First-principles data

With r²SCAN, we obtain for the P_C defect (site 2 of 5) in ordered Sn0.2Si0.8C [Cm, #8] (1-in-15 replacement) a cell parameter a of 10.61 Å, a b lattice parameter of 3.211 Å, a cell length c of 7.896 Å, an average bond length at the dopant site (4 nearest neighbors) of 2.247 Å and a volumetric strain based on volume per atom of 3.746 %. Calculations on the Pb_Si defect (site 1 of 2) in FeSi2 [Cmce, #64] (1-in-16 replacement) with r²SCAN yield a cell parameter a of 10.03 Å, a b lattice parameter of 7.800 Å, a cell length c of 7.881 Å, an average bond length at the dopant site (9 nearest neighbors) of 2.589 Å and a volumetric strain based on volume per atom of 5.092 %. Calculations on the Si_Al defect (site 3 of 3) in Al3In3PAs5 [R3, #146] (1-in-6 replacement) with r²SCAN yield a cell parameter a of 7.167 Å, a cell length c of 20.32 Å, an average bond length at the dopant site (4 nearest neighbors) of 2.455 Å and a volumetric strain based on volume per atom of -0.044 %. With r²SCAN, we obtain for GaAu2BaGe [Cmme, #67] a cell parameter a of 6.534 Å, a b lattice parameter of 6.553 Å and a cell length c of 10.60 Å. With r²SCAN, we obtain for the Lu_Nb defect in L12 Ru3Nb (1-in-8 replacement) a cell parameter a of 3.886 Å, an average bond length at the dopant site (12 nearest neighbors) of 2.824 Å and a volumetric strain based on volume per atom of 1.123 %. Calculations on the Te_P defect in In4NP2As [Pmm2, #25] (1-in-8 replacement) with r²SCAN yield a cell parameter a of 4.085 Å, a b lattice parameter of 8.226 Å, a cell length c of 5.714 Å, an average bond length at the dopant site (4 nearest neighbors) of 2.843 Å and a volumetric strain based on volume per atom of 2.634 %. With r²SCAN, we obtain for Ge substituting for Ga (site 2 of 2) in La3Ga5SnO14 [P321] (1 in 10) a cell parameter a of 8.310 Å, a cell length c of 5.174 Å, an average bond length at the dopant site (4 nearest neighbors) of 1.777 Å and a volumetric strain based on volume per atom of 0.685 %. Calculations on the Pt_Cu defect (next to 3 Ca and 6 Mg) in CuMgCa [P31m, #157] (1-in-18 replacement) with r²SCAN yield a cell parameter a of 7.464 Å, a cell length c of 4.224 Å, an average bond length at the dopant site (9 nearest neighbors) of 2.849 Å and a volumetric strain based on volume per atom of -0.122 %. With r²SCAN, we obtain for In5Ti2 [P4/mbm, #127] a cell parameter a of 10.03 Å, a cell length c of 2.990 Å, a calculated density of 7.399 g/cc, an average nearest-neighbor distance ⟨d_NN⟩ of 2.971 Å and a smallest interatomic separation of 2.946 Å. As measured, it has a = 10.004, c = 2.998 Å (single crystal, X-ray diffraction). With r²SCAN, we obtain for the Bi_Si defect (site 6 of 7) in Si7C3Ge4 [P1, #1] (1-in-14 replacement) a cell parameter a of 3.612 Å, a b lattice parameter of 6.245 Å, a cell length c of 10.83 Å, an average bond length at the dopant site (3 nearest neighbors) of 2.459 Å and a volumetric strain based on volume per atom of 4.536 %. With r²SCAN, we obtain for the I_S defect (site 2 of 3) in orthorhombic Cu3AsS4 (1-in-16 replacement) a cell parameter a of 7.422 Å, a b lattice parameter of 6.461 Å, a cell length c of 6.260 Å, an average bond length at the dopant site (4 nearest neighbors) of 2.725 Å and a volumetric strain based on volume per atom of 3.684 %. Calculations on Al4RuTaTi2 [Pmm2, #25] with r²SCAN yield a cell parameter a of 3.875 Å, a b lattice parameter of 3.969 Å and a cell length c of 8.109 Å. Calculations on CaMg3Zn [P21/m] with r²SCAN yield a cell parameter a of 7.299 Å, a b lattice parameter of 4.272 Å, a cell length c of 8.153 Å, a calculated density of 2.422 g/cc, an average nearest-neighbor distance ⟨d_NN⟩ of 2.842 Å and an angle β between the conventional lattice vectors a and c of 105.8 °. Calculations on B19 AuTi with r²SCAN yield a cell parameter a of 4.603 Å, a b lattice parameter of 2.975 Å and a cell length c of 4.928 Å. In the lab, it shows a = 4.632, b = 2.949, c = 4.886 Å (polycrystal, 300 K, X-ray diffraction, on the paper's own axes). Calculations on Ni substituting for Pt (next to 5 Ag and 3 Pt) in Sr2Pt5Ag5 [Pmmm] (1 in 10) with r²SCAN yield a cell parameter a of 4.502 Å, a b lattice parameter of 5.467 Å, a cell length c of 9.546 Å, an average bond length at the dopant site (8 nearest neighbors) of 2.671 Å and a volumetric strain based on volume per atom of -1.162 %. Calculations on Bi2In2Se5 [P-3m1, #164] with rVV10 yield a cell parameter a of 4.252 Å and a cell length c of 16.38 Å.